Computed values

With BEEF-vdW, we obtain for Mn3Ta2O8 [I41/a] a formation energy from the elements of -2.27 eV per atom.
Calculations on galaxite (manganese(II) aluminate) with DFT-LDA yield a formation energy from the elements of -2.81 eV per atom. As measured, it has a formation enthalpy of -2104.6 kJ/mol (298 K).
Calculations on zinc-blende indium monoarsenide with DFT (PBEsol) yield a formation energy from the elements of -0.20 eV per atom. As measured, it has a formation enthalpy of -0.299 eV/atom (ZnS type, 298 K).
With DFT (PBEsol), we obtain for cubic BaB6 (barium boride) [Pm-3m, cubic] a formation energy from the elements of -0.44 eV per atom. Measurements on it find a formation enthalpy of -79.6 kcal/mol (298 K).
Calculations on Cu2Sb-type dimanganese antimonide with BEEF-vdW yield a formation energy from the elements of -0.01 eV per atom. When it is measured, the formation enthalpy is -27 kJ/mol (give or take 0.015, at 298 K, by direct synthesis calorimetry).
Calculations on β-uranic oxide [P2_1, monoclinic] with PET-OMat (a learned potential that was trained on PBE), at its own relaxed structure and not DFT's (remark: in space group P2_1/m) yield a formation energy from the elements of -3.00 eV per atom. As measured, UO3 (P21) has a formation enthalpy of -1220 kJ/mol, or -3.161 eV/atom (β).
Calculations on orthorhombic strontium bismuth niobium oxide with B3LYP yield a formation energy from the elements of -2.47 eV per atom.
Calculations on orthorhombic Os2Si3 (osmium sesquisilicide) [Pbcn, orthorhombic] with DFT (PBE) yield a formation energy from the elements of -0.44 eV per atom. In experiments on it, the formation enthalpy is -49.5 kcal/mol (298 K).
With DFT (PBE), we obtain for orthorhombic CsYHgSe3 [Cmcm, orthorhombic] a formation energy from the elements of -1.25 eV per atom.
Calculations on Ti2CS [P63/mmc] with revPBE yield a formation energy from the elements of -1.20 eV per atom.
Calculations on cubic HfRh [Pm-3m, cubic] with MACE-MPA-0 (a learned potential that was trained on PBE), at its own relaxed structure and not DFT's yield a formation energy from the elements of -0.88 eV per atom. When it is measured, the formation enthalpy is -192 kJ/mol (give or take 0.023).
Calculations on tetragonal Ba3Zr2S7 [P4_2/mnm, tetragonal] with SCAN yield a formation energy from the elements of -2.20 eV per atom.
Calculations on TeCl4 [C2/c] with HSE06+D3 yield a formation energy from the elements of -0.71 eV per atom. In the lab, it shows a formation enthalpy of -77.2 kcal/mol (298 K).
Calculations on orthorhombic CoGa2O4 (cobalt gallate) [Imma, orthorhombic] with DFT-LDA yield a formation energy from the elements of -1.78 eV per atom.
With r²SCAN+U, we obtain for orthorhombic BaCoF4 [Cmc2_1, orthorhombic] a formation energy from the elements of -3.29 eV per atom.
Calculations on orthorhombic LuCoC2 [Amm2, orthorhombic] with r²SCAN+rVV10 yield a formation energy from the elements of -0.40 eV per atom.
With r²SCAN0, we obtain for cubic Yb2CdS4 [Fd-3m, cubic] a formation energy from the elements of -1.97 eV per atom.
With rev-vdW-DF2, we obtain for hexagonal SmPd2Al3 [P6/mmm, hexagonal] a formation energy from the elements of -0.86 eV per atom.
With RPBE, we obtain for cubic CeB6 (cerium hexaboride) [Pm-3m, cubic] a formation energy from the elements of -0.52 eV per atom. As measured, it has a formation enthalpy of -351.46 kJ/mol (298 K).
With DFT (PBEsol), we obtain for cubic Na2WO4 (sodium wolframate) [Fd-3m, cubic] a formation energy from the elements of -2.17 eV per atom. In experiments on Na2WO4 (Fd-3m), the formation enthalpy is -370.2 kcal/mol (298 K).
With PET-OMATPES (a learned potential that was trained on r²SCAN), at its own relaxed structure and not DFT's, we obtain for C14 HfMn2 [P63/mmc] a formation energy from the elements of -0.15 eV per atom. When it is measured, the formation enthalpy is -61 kJ/mol, or -0.21 eV per atom (give or take 0.021, by direct synthesis calorimetry).
With vdW-DF3-opt2, we obtain for B2 RuGa [Pm-3m, cubic] a formation energy from the elements of -0.24 eV per atom. In experiments on RuGa (Pm-3m), the formation enthalpy is -70.8 kJ/mol (powder, high-temperature direct synthesis calorimetry).
With DFT (PBE), we obtain for Ta2NiS5 [Cmcm] a formation energy from the elements of -0.94 eV per atom.
Calculations on tetragonal SnF4 (stannic fluoride) [I4/mmm, tetragonal] (on the r2SCAN+rVV10 structure) with RPA (remark: from white Sn) yield a formation energy from the elements of -2.54 eV per atom. Experimentally, it has a formation enthalpy of -1188 kJ/mol (298.15 K).
Calculations on trigonal CaZn2N2 [P-3m1, trigonal] with DFT (PBE) yield a formation energy from the elements of -0.36 eV per atom.
Calculations on β-plumbic oxide with optB88-vdW yield a formation energy from the elements of -0.97 eV per atom. In the lab, PbO2 (P42/mnm) shows a formation enthalpy of -277.4 kJ/mol, or -0.9584 eV/atom (tetragonal, 298 K).
Calculations on wurtzstannite copper cadmium germanium sulfide with LAK yield a formation energy from the elements of -0.59 eV per atom.
With rVV10, we obtain for monoclinic CsBiGeS4 [P2_1/c, monoclinic] a formation energy from the elements of -0.71 eV per atom.
Calculations on monoclinic gallium monotelluride [C2/m, monoclinic] with DFT (PBEsol) yield a formation energy from the elements of -0.31 eV per atom. As measured, it has a formation enthalpy of -78.8 kJ/mol (298 K, calorimetry).
Calculations on rhombohedral VCl3 (vanadium trichloride) [R-3, rhombohedral] with vdW-DF3-opt2 yield a formation energy from the elements of -1.45 eV per atom. In experiments on it, the formation enthalpy is -580.7 kJ/mol (298 K).
With HSE06 hybrid DFT, we obtain for monoclinic Pb7O4(BO3)Br3 [C2/c, monoclinic] a formation energy from the elements of -1.34 eV per atom.
With PET-OMat (a learned potential that was trained on PBE), at its own relaxed structure and not DFT's, we obtain for ICl [P21/c] a formation energy from the elements of -0.16 eV per atom. Experimentally, it has a formation enthalpy of -8.44 kcal/mol (α, 298 K).